Crystal  Space group  System  Method  Remark  Result  experimental value
TaWNiAl  F-43m  -  PBEsol  -  bulk modulus K 203 GPa  -
In4TeSeS2  P1  Cm order with 60% unlike pairs  rev-vdW-DF2  -  relative energy taking the Cm atomic ordering with 50% unlike-species pairs as zero -2.535 meV atom⁻¹  -
Y2Zn2Tl  P4/mbm  -  r²SCAN  -  volume per atom 22.8 Å³/atom  -
ZnBi2  P-3m1  +1.8% shear strain between [1-100] and [0001]  r²SCAN  doubtful: the cells may differ in a second way, such as a distortion that only some of them made, so their differences needn't come from the stated change  electronic density of states near the Fermi level (within about 0.2 eV) 0.371 states/eV per atom  -
NiWO4 (nickel tungsten oxide)  P2/c  +3% uniaxial strain along [010]  HSE06  -  net magnetization 0.33 μB/atom  -
LuPb  I4_1/amd  -  LDA (VWN)  -  electronic density of states near the Fermi level (within about 0.2 eV) 0.375 states/eV per atom; average Fermi velocity 5.282 10⁵ m/s  -
KRhSe2  R-3m  +2% uniaxial strain along [0001], other dimensions held  r²SCAN  -  mh* (harmonic average over directions) 1.285 m_e; E(ε) − E(0) 1.837 meV atom⁻¹; uniaxial stress (tension positive) 1.409 GPa  -
A-site-ordered perovskite SrCu3Sn4O12  -  -  PBEsol  -  net magnetization 0.15 μB/atom  -
OII-hafnium dioxide  -  +1.5% biaxial strain in the (001) plane  GLLB-SC  -  calculated smallest valence-to-conduction band gap at the same k-point 6.089 eV  unstrained HfO2 (monoclinic, P21/c): smallest direct gap 5.61 eV (powder, 300 K, diffuse reflectance)
La2TaNbO8  P2  -  GW (G0W0 from r2SCAN)  -  calculated smallest valence-to-conduction band gap at the same k-point 5.632 eV  -
Cd3Hg2Zn3S8  P3m1  -  PET-OMat-S (machine-learned potential)  -  volume per atom 24.1 Å³/atom  -
Co3CuAl4  P2/m  +3.6% uniaxial strain along [001], other dimensions held  mBEEF  -  calculated band gap Eg 0.00 eV  -
C3H8ClNO4  P2_1/c  -  r2SCAN+D3(BJ)-ATM  -  volume per atom 9.0 Å³/atom  volume 9.71 Å³/atom (293 K, diffraction)
In4Al2P3Sb2As  R3  -2.25% biaxial strain in the (10-10) plane, other dimensions held  GW (G0W0 from r2SCAN)  -  calculated smallest valence-to-conduction band gap at the same k-point 0.638 eV  -
HfTiNbPb  P4mm  -  PET-MAD-S 1.6 (machine-learned potential)  -  volume per atom 20.1 Å³/atom  -
Nb2GeAs3  P-4m2  -  HSE06  without LO-TO splitting  highest phonon wavenumber at q = 0 (without LO–TO splitting) 300 cm^-1  -
WTi2O6  C2  -  PBEsol  -  electronic density of states near the Fermi level (within about 0.2 eV) 0.515 states/eV per atom; spin polarization near EF -4.94 %; maximum local spin moment 0.306 Bohr magnetons  -
Y2SiMoO8  I-4  -  HSE06  doubtful  mh* (harmonic average over directions) 3.749 m_e  -
TlCoCl3 (thallium cobalt trichloride)  P6_3/mmc  spins parallel  WC  -  volume per atom 22.5 Å³/atom  -
elemental bismuth-IV  -  -  LDA  -  electronic density of states near the Fermi level (within about 0.2 eV) 0.551 states/eV per atom  -
LaRuC2  P41  -  r²SCAN  -  density ρ 7.299 g/cm^3; mean nearest-neighbour distance 1.904 Å; a-axis length 3.972 Å; c 15.23 Å; shortest Ru nearest-neighbor distance 2.022 Å  -
Y2Zr2O7  C2/m  -  SCAN0  -  calculated smallest valence-to-conduction band gap at the same k-point 6.974 eV  -
C8H9BrN2O3  P-1  -  r2SCAN+D4  doubtful  mh* (harmonic average over directions) 5.032 m_e  -
ordered Ta2Se0.25S0.75  I4mm  at 6 GPa  LDA  -  volume per atom 15.8 Å³/atom  -
CoIrAl2Cu2  C2/m  -  PBEsol  -  mean bond length between the Al site and its 12 nearest neighbours 2.646 Å  -
C2H4N2S2  P2_1/c  at 2 GPa  r2SCAN+D4  doubtful  effective mass of electrons 1.47 m_e  -
Ni4Rh5Cu  P4/mmm  -  MACE-MPA-0 (machine-learned potential)  -  elastic constant C44 129.6 GPa; isotropic Poisson ratio (VRH) 0.310; isotropic aggregate VP 5.502 km/s; polycrystalline shear wave velocity 2.886 km/s; elastic Debye temperature θD 410.1 K  -
CuNi2Se4  C2/m  -  MACE-MPA-0 (machine-learned potential)  -  modulus of rigidity (Hill average) 19.88 GPa; polycrystalline Young's modulus (Hill) 54.38 GPa; isotropic Poisson ratio (VRH) 0.368; isotropic aggregate VP 3.792 km/s; polycrystalline shear wave velocity 1.734 km/s; elastic Debye temperature θD 222.7 K  -
MnPd3Co3Pt  P4mm  on the lattice of MnFe3Co3Pt  r²SCAN  -  net magnetization 1.33 μB/atom  -
InSn  P-6m2  -  MACE-MPA-0 (machine-learned potential)  -  volume per atom 27.5 Å³/atom  -
Cd3Hg2ZnTe6  Cm  -  r²SCAN  -  effective mass of electrons 0.05 m_e  -
Ta7Co  Pm-3  -  r²SCAN  -  bulk modulus K 210 GPa  -